{"compound": "Al2MnV", "space_group": "#123", "system": "(001) plane strained biaxially by +3%, remaining dimensions unchanged", "method": "LDA", "net moment [μB/atom]": 0.51}
{"compound": "CsSrCO3F", "space_group": "P-6m2", "method": "HSE06", "lattice constant a [Å]": 5.397, "lattice constant c [Å]": 4.955, "density [g/cm³]": 3.980, "mean distance to the nearest neighbour [Å]": 1.883, "shortest distance from Sr to its first shell of neighbours [Å]": 2.478, "longest distance from Sr to its first shell of neighbours [Å]": 2.712}
{"compound": "USi3", "space_group": "Pm-3m", "method": "HSE06", "volume [Å³/atom]": 15.9, "measured": "volume 16.36 Å³/atom (diffraction)"}
{"compound": "ordered AgInSe1.25S0.75", "space_group": "#1", "system": "biaxial ε∥ = +1%, (001) plane", "method": "PET-OMat-S (machine-learned potential)", "energy relative to the unstrained cell [meV/atom]": 1.106, "mean in-plane stress, positive in tension [GPa]": 0.652}
{"compound": "NiUP2", "space_group": "#129", "system": "biaxial ε∥ = +1.5%, (001) plane", "method": "PBEsol+SOC", "density of states within about 0.2 eV of the Fermi level [states/eV per atom]": 1.322, "largest spin moment on one atom [μB]": 0.797, "largest orbital moment on one atom, in size [μB]": 1.103}
{"compound": "α-Sr2VO4", "space_group": "I4/mmm", "system": "-1.5% biaxial strain in the (001) plane", "method": "r²SCAN", "density of states within about 0.2 eV of the Fermi level [states/eV per atom]": 0.217, "spin polarisation near the Fermi level [%]": 95.07, "largest spin moment on one atom [μB]": 0.995, "energy relative to the unstrained cell [meV/atom]": 5.892, "mean in-plane stress, positive in tension [GPa]": -4.921}
{"compound": "Au4AgBa2Sb3", "space_group": "#115", "system": "+1.5% axial strain in the [110] direction", "method": "r²SCAN", "volume [Å³/atom]": 26.1}
{"compound": "CI3F3Ge", "space_group": "#12", "method": "SevenNet-l3i5+D3(BJ) (machine-learned potential)", "remark": "without LO-TO splitting", "top optical phonon [cm-1]": 1076}